Calculated properties

At the SCAN+rVV10 level, PbFCl-type SrFI shows a calculated Eg of 4.96 eV. According to HSE06, SrPtSi3 (I4mm, No. 107) has a near-Fermi-level density of states (DOS, window half-width ≈ 0.2 eV) of 0.254 states/eV per atom. According to r2SCAN, La3CuNi (Cmcm, No. 63) has a near-Fermi-level density of states (DOS, window half-width ≈ 0.4 eV) of 1.048 states/eV per atom and a maximum phonon frequency at Γ (simulation cell) of 118.1 cm^-1. According to B1WC, copper aluminum oxide (Pna21, No. 33) has a calculated Eg of 2.00 eV. At the PET-MAD-S 1.6 (machine-learned potential) level, L10 VIr shows a formation energy from the elements of -0.55 eV/atom. At the optB88-vdW level, HfPtS3Se (Cm, No. 8) (remark: doubtful: the gap is so narrow that the bands may be inverted) shows an electron effective mass of 0.44 m_e. At the PBEsol level, LiGaGeSeS3 (P1) shows an elastic Debye temperature θD of 251.9 K. According to optB88-vdW, HfTa2NbC4 (Pmm2) has a near-Fermi-level density of states (DOS, window half-width ≈ 0.2 eV) of 0.323 states/eV per atom. At the LDA level, MgAgAl (Cmcm, No. 63) (remark: doubtful: it includes the strain energy of another functional's geometry) shows a formation energy from the elements of -0.15 eV/atom. At the PBEsol+SOC level, Ti2InN (R3m, No. 160) (remark: doubtful: it includes the strain energy of another functional's geometry) shows a formation energy from the elements of -1.21 eV/atom. At the r2SCAN level, Zr3Ti6CN2 (C2/m, No. 12) shows a near-Fermi-level density of states (DOS, window half-width ≈ 0.4 eV) of 0.653 states/eV per atom. At the revTPSS level, Cu3Ni (Pmm2, No. 25) shows a calculated Eg of 0.00 eV. Experiment gives Cu0.75Ni0.25 (alloy, Fm-3m) a band gap of 0 eV (metallic, no gap). According to MACE-MPA-0 (machine-learned potential), LiTiTe2 (P-3m1, No. 164) has an average volume per atom of 23.6 Å3/atom. According to MS0, ZrTiNi2Ge4 (P4mm, No. 99) (at 20 GPa) has a near-Fermi-level density of states (DOS, window half-width ≈ 0.2 eV) of 0.600 states/eV per atom. According to r²SCAN+D3(BJ)-ATM, Zr3NbV4Ge4 (I4mm, No. 107) has a near-Fermi-level density of states (DOS, window half-width ≈ 0.4 eV) of 0.458 states/eV per atom. According to rSCAN, chromium diboride (P63/mmc, No. 194) (remark: doubtful: it includes the strain energy of another functional's geometry) has a formation energy from the elements of -0.33 eV/atom. In the lab, CrB2 (P6/mmm) shows a formation enthalpy of -30 kcal/mol (298 K). According to MACE-MPA-0 (machine-learned potential), Ag2ZrTeO6 (R3) has a minimum optical phonon frequency ω_min at the Γ point (imaginary modes negative) of 55.94 cm^-1. At the PET-OMat-S (machine-learned potential) level, FeCo3Cu2 (P2/m, No. 10) shows a bulk modulus B0 of 162 GPa. According to PBEsol, Ba2Cd2In (Immm, No. 71) has an average volume per atom of 33.1 Å3/atom. At the r2SCAN level, Cd4Mg2Se5Te (Cm, No. 8) shows a formation energy from the elements of -0.93 eV/atom. According to LDA, Sc2Ni2Si (Immm) (-2.25% biaxial strain in the (001) plane) has an average volume per atom of 14.2 Å3/atom. According to r²SCAN+rVV10, In4AlPAs4 (R3m, No. 160) (-3% uniaxial strain along [11-20]) has an average volume per atom of 26.1 Å3/atom. According to PBEsol, gadolinium orthogallate (R-3c, No. 167) (remark: doubtful) has a mh* (harmonic average over directions) of 1.830 m_e. At the r2SCAN level, blue gold (AuIn2) (+0.75% uniaxial strain along [110]) shows an average volume per atom of 23.7 Å3/atom. Experiment gives unstrained AuIn2 (Fm-3m) a volume of 22.91 Å³/atom (diffraction). According to HSE06, Mn4Pd3Ni (P4/mmm, No. 123) has an average volume per atom of 14.9 Å3/atom. At the r²SCAN+SOC level, Pb2Ge3C (Cm) (on the lattice of Sn2Ge3C) shows a near-Fermi-level density of states (DOS, window half-width ≈ 0.2 eV) of 0.081 states/eV per atom. According to r2SCAN, Ag2In2SeS3 (C2, No. 5) (+0.5% biaxial strain in the (001) plane) has a strain energy Es of 0.223 meV/atom and an average in-plane normal stress (+ tensile, − compressive) of 0.280 GPa. According to optB88-vdW, Mg3Ge2CN6 (C2/m, No. 12) (remark: doubtful: it includes the strain energy of another functional's geometry) has a formation energy from the elements of -0.38 eV/atom. At the r2SCAN level, Pt2ZnGa2 (P-3m1, No. 164) shows a near-Fermi-level density of states (DOS, window half-width ≈ 0.2 eV) of 0.270 states/eV per atom. At the OFR2 level, Mg2Y (I4/mmm, No. 139) shows a near-Fermi-level density of states (DOS, window half-width ≈ 0.2 eV) of 0.907 states/eV per atom and a mean Fermi velocity ⟨vF⟩ of 4.287 10⁵ m/s. At the DSH level, ilmenite-type ZnGeO3 (R-3) (-1.2% biaxial strain in the (0001) plane) shows a calculated direct band gap of 6.141 eV. According to r2SCAN, Mn3Co4Zn (R-3m) has a formation energy from the elements of -0.07 eV/atom.